Computed values

We ran PBE0 on YAlO₃ perovskite and found that its volume per atom is 10.1 Å3/atom. Measurements on YAlO3 (P63/mmc) find a volume of 12.34 Å³/atom (diffraction).
When α-ThSi2-type LaSi₂ is calculated with PBEsol, the volume per atom is 21.0 Å3/atom.